Simulation summary

1. In$_4$Al$_2$AsSb$_5$ [No. 156], -1% (0001) biaxial strain: HSE calculated energy band gap 0.3 eV
2. MoNi6Zn [P4/mmm]: HSE calculated energy band gap 0.0 eV
3. CrGa$_2$S$_4$ [No. 164]: HSE calculated energy band gap 0.0 eV
4. SrRhSi$_6$ [No. 123]: HSE12s calculated energy band gap 0.0 eV
5. Pb$_2$Hg$_4$Se$_3$S$_3$ [No. 1], biaxially strained by +3% in the (001) plane, cell otherwise fixed: r2SCAN+rVV10+SOC calculated energy band gap 1.2 eV
6. MgCd$_2$Zn$_4$O$_7$ [No. 8], -0.5% (001) biaxial strain: HSE calculated energy band gap 2.3 eV
7. CaPbF$_6$ [No. 225]: HSE (remark: doubtful: the k-points may have missed a band edge, or a crossing of bands) calculated energy band gap 6.0 eV
8. Ba$_3$Lu$_2$O$_7$ [No. 139]: HSE calculated energy band gap 0.0 eV
9. Mg$_2$PtAl [No. 194]: HISS calculated energy band gap 0.0 eV
10. B1 GaN: HSE calculated energy band gap 1.9 eV; vs experiment: GaN (phase not stated): band gap = 3.5 eV (direct, at low temperature)
11. InAl$_2$Sb$_3$ [No. 119]: r²SCAN calculated energy band gap 1.2 eV
12. CsKS [No. 131]: HSE calculated energy band gap 2.6 eV
13. NbCu2 [I4/mmm]: GGA-PBEsol calculated energy band gap 0.0 eV
14. In$_4$PAs$_2$Sb [No. 115]: HSE calculated energy band gap 0.4 eV
15. La$_2$CoNiO$_6$ [No. 148]: HSE calculated energy band gap 1.7 eV
16. ScAl3N4 [Amm2], at 10 GPa: vdW-DF-cx calculated energy band gap 2.8 eV
17. TaSnS$_2$Se$_2$ [No. 12]: EV93 calculated energy band gap 0.0 eV
18. RuGa$_2$ [No. 70]: PBEsol+DMFT calculated energy band gap 0.0 eV; vs experiment: optical gap = 0.85 eV (300 K, direct)
19. Ta$_2$NbHfN$_4$ [No. 25]: HSEsol calculated energy band gap 0.0 eV
20. CuAlTe$_2$ [No. 166]: HSE12s calculated energy band gap 0.0 eV; vs experiment: CuAlTe2 (I-42d): band gap = 2.06 eV
21. Cd$_4$Zn$_2$Se$_2$Te$_3$S [No. 1], biaxially strained by +2% in the (100) plane, cell otherwise fixed: r²SCAN calculated energy band gap 1.1 eV
22. Ti$_2$P$_2$TeSe [No. 44], constrained to the Zr$_2$P$_2$TeSe lattice: LDA calculated energy band gap 0.0 eV
23. Al$_3$PAs$_2$ [No. 156], under 3 GPa: HSE calculated energy band gap 2.0 eV
24. wurtzite CdO [P63mc]: HSE calculated energy band gap 0.9 eV; vs experiment: CdO (Fm-3m): optical gap = 2.5 eV (direct)